Crystal; Space group; Case; lab value; Method; Remark; Result
orthorhombic Pb2HfTiO6; No. 38; -; -; DFT (PBEsol); -; heat of formation -2.53 eV/atom
Ga4SbAs3; P-43m; -; -; DFT (PBEsol); -; "mean nearest-neighbour distance 2.490 Å; lattice parameter along the a axis 5.779 Å; avg. NN distance at the Ga site (4 neighbors) 2.504 Å"
orthorhombic CuSn4; No. 68; +1.5% biaxial strain in the (010) plane; -; DFT (r2SCAN); -; volume 24.5 Å³ per atom
hexagonal hafnium diboride; -; +1.5% uniaxial strain along [0001]; -; PET-OMat-S (machine-learned potential); -; "energy difference ΔE with respect to the unstrained lattice 2.604 meV/atom; longitudinal stress in uniaxial tension (+) or compression (−) 5.534 GPa"
orthorhombic TaNb2; No. 69; -; -; LAK; -; calculated electronic band gap 0.00 eV
monoclinic SnGeSi4O12; No. 5; at 4 GPa; -; DFT (PBE); -; volume 12.7 Å³ per atom
rhombohedral HgCdSeTe; No. 160; -; -; PET-MAD-S 1.6 (machine-learned potential); -; volume 32.3 Å³ per atom
trigonal SnGe2Se2Te; No. 156; -; -; DFT (PBE); -; calculated Eg^dir 0.434 eV
CoNiSi4; P4/mmm; +1% uniaxial strain along [001]; -; PET-OMat-S (machine-learned potential); -; lowest optical phonon frequency at Γ (imaginary shown as negative) 162.9 cm⁻¹
monoclinic Zr2TiN3; No. 10; -; -; PW91; -; heat of formation -1.96 eV/atom
rhombohedral SrHfNi2Sb2; No. 160; -1% uniaxial strain along [1-100]; -; DFT (PBEsol); -; volume 21.4 Å³ per atom
B2 VRu; -; -; volume 13.37 Å³/atom (diffraction); DFT (PBEsol); -; volume 13.1 Å³ per atom
monoclinic MgBi2SnO6; No. 8; -; -; DFT (PBE); -; "calculated density 7.544 g/cm³; mean nearest-neighbour distance 2.049 Å; lattice parameter along the a axis 6.024 Å; b lattice parameter 5.820 Å; c-axis length 8.255 Å; cell angle beta (conventional cell) 92.27 °"
BaSrV2O6; P4/mmm; -; -; DFT (PBEsol); -; N(EF) 0.348 states/eV per atom
rhombohedral GeSi4; No. 160; +3% uniaxial strain along [11-20]; -; DFT (PBEsol); -; volume 20.8 Å³ per atom
cubic Y2CdS4; No. 227; at 1.5 GPa; -; HSE06@PBE; -; calculated electronic band gap 2.06 eV
orthorhombic GaAlAsSb; No. 25; -2.25% uniaxial strain along [100]; -; PET-OMat-S+D3(BJ) (machine-learned potential); -; "energy difference ΔE with respect to the unstrained lattice 3.888 meV/atom; longitudinal stress in uniaxial tension (+) or compression (−) -2.152 GPa"
tetragonal hafnium zirconate (HfZrO4); No. 88; +3% biaxial strain in the (001) plane; -; HSE06@PBE; -; calculated Eg^dir 5.743 eV
tetragonal carbon dioxide (CO2); No. 119; -; -; PBEsol+D3(BJ); doubtful; electron band mass 1.33 mₑ
In3GaTe4; I422; at 1.5 GPa; -; MACE-MPA-0 (machine-learned potential); -; volume 30.6 Å³ per atom
triclinic Ta3WC4; No. 2; C2/m order with 42% unlike pairs; -; SevenNet-l3i5 (machine-learned potential); -; volume 11.1 Å³ per atom
orthorhombic GeSiO4; No. 69; at 4 GPa; -; rigid-ion Morse (force field); -; volume 18.9 Å³ per atom
trigonal TaWCrC; No. 164; P-3m1 order with 17% unlike pairs; -; DFT (PBE); -; "density of states N(E) averaged over approximately EF ± 0.4 eV 0.844 states/eV per atom; total energy minus that of the P-3m1 configuration in which 0% of pairs are unlike -5.447 meV/atom"
orthorhombic lutetium orthotantalate (LuTaO4); No. 65; -; -; DFT (PBE); doubtful; hole eff. mass (directional harmonic avg.) 2.248 mₑ